Simulation summary

* Mg2VN3 (space group #15): PBEsol (remark: doubtful) mean high-frequency relative permittivity 9.042, static refractive index n(0) averaged over directions 3.007
* Mg2TeSe (space group #115): TPSSh calculated band-gap energy 2.74 eV
* KSeO2F (space group #11), uniaxially strained by -0.8% along [100]: GW (G0W0@r2SCAN) calculated band-gap energy 7.09 eV
* Nb6CN2 (space group #162): PBEsol mean atomic volume 13.4 Å³ per atom
* AlGe2Sb (space group I-42d): HSE06 unit-cell parameter a 5.946 Å, unit-cell parameter c 11.97 Å, ρ_calc 4.613 g/cc, average distance from each atom to its closest neighbor 2.543 Å, minimum first-shell distance around Ge 2.503 Å, maximum distance from Ge to its first-shell neighbors 2.664 Å
* ZrTiZn (space group #107), same cell size and shape as ZrTiAg: r2SCAN density of electronic states g(E) within roughly 0.2 eV on either side of the Fermi level 1.125 states/eV per atom, Fermi velocity averaged over the Fermi surface 2.618 10⁵ m/s
* SnZnSe2 (space group #8): r2SCAN lowest optical phonon frequency at Γ (imaginary shown as negative) 47.17 cm⁻¹
* TaP (space group #109), uniaxially strained by -2.4% along [001]: PBEsol lowest optical phonon frequency at Γ (imaginary shown as negative) 146.4 cm⁻¹
* Hf3TaAs (space group #221): HSE06 density of electronic states g(E) within roughly 0.2 eV on either side of the Fermi level 0.407 states/eV per atom, modulus of rigidity (Hill average) 62.62 GPa, Hill Young's modulus EH 161.5 GPa, second-order elastic constant C11 300.8 GPa, second-order elastic constant C12 41.52 GPa, second-order elastic constant C44 36.65 GPa
* cubic MnZrF6, under biaxial strain of -0.5% in the (001) plane: r2SCAN+rVV10 maximum local spin moment 4.418 μ_B, E_strained − E_unstrained 0.553 meV/atom, mean in-plane stress σ∥ (positive = tensile) -1.046 GPa
* In6AlP4As3 (space group #160): LDA (remark: doubtful: the gap is so narrow that the bands may be crossed or inverted) calculated minimum direct band gap 0.110 eV
* Al4PAs2Sb (space group #82): r2SCAN (remark: without LO-TO splitting) maximum zone-center phonon frequency (no LO-TO splitting) 392 cm⁻¹
* Rb2NaAsF6 (space group #225): HSE06 (remark: doubtful: it includes the strain energy of another functional's geometry) heat of formation -2.57 eV per atom
* CdZn5Se2Te4 (space group #156): HSE06 calculated band-gap energy 1.61 eV
* Ba2HgAsSb (space group P21/m): r2SCAN mean atomic volume 37.1 Å³ per atom
* NiAg2SnTe4 (space group #121): SevenNet-l3i5 (machine-learned potential) heat of formation -0.12 eV per atom
* Zr2N2S (space group I4/mmm): rSCAN mean atomic volume 20.5 Å³ per atom [measured: Zr2N2S (P-3m1): volume = 14.43 Å³/atom (diffraction)]
* Al3InS6 (space group #8): r2SCAN calculated minimum direct band gap 2.808 eV
* SnGe3Si6 (space group #119): optB88-vdW directional harmonic mean hole mass ⟨1/mh*⟩⁻¹ 0.138 mₑ
* MgCd4S5 (space group #160): PBE0 lowest optical phonon frequency at Γ (imaginary shown as negative) 31.51 cm⁻¹
* Tl2HgSiSe4 (space group I-42m), at 1 GPa: PBEsol mean atomic volume 25.4 Å³ per atom
* Y3Pt2Ga (space group #123): HSE12s density of electronic states g(E) within roughly 0.2 eV on either side of the Fermi level 0.455 states/eV per atom, modulus of rigidity (Hill average) 40.09 GPa, Hill Young's modulus EH 105.2 GPa, second-order elastic constant C11 141.1 GPa, second-order elastic constant C12 81.51 GPa, second-order elastic constant C13 60.57 GPa
* NiGaSn (space group #216): LDA heat of formation -0.30 eV per atom
* LuTaSe4 (space group #13): r2SCAN lowest optical phonon frequency at Γ (imaginary shown as negative) 52.18 cm⁻¹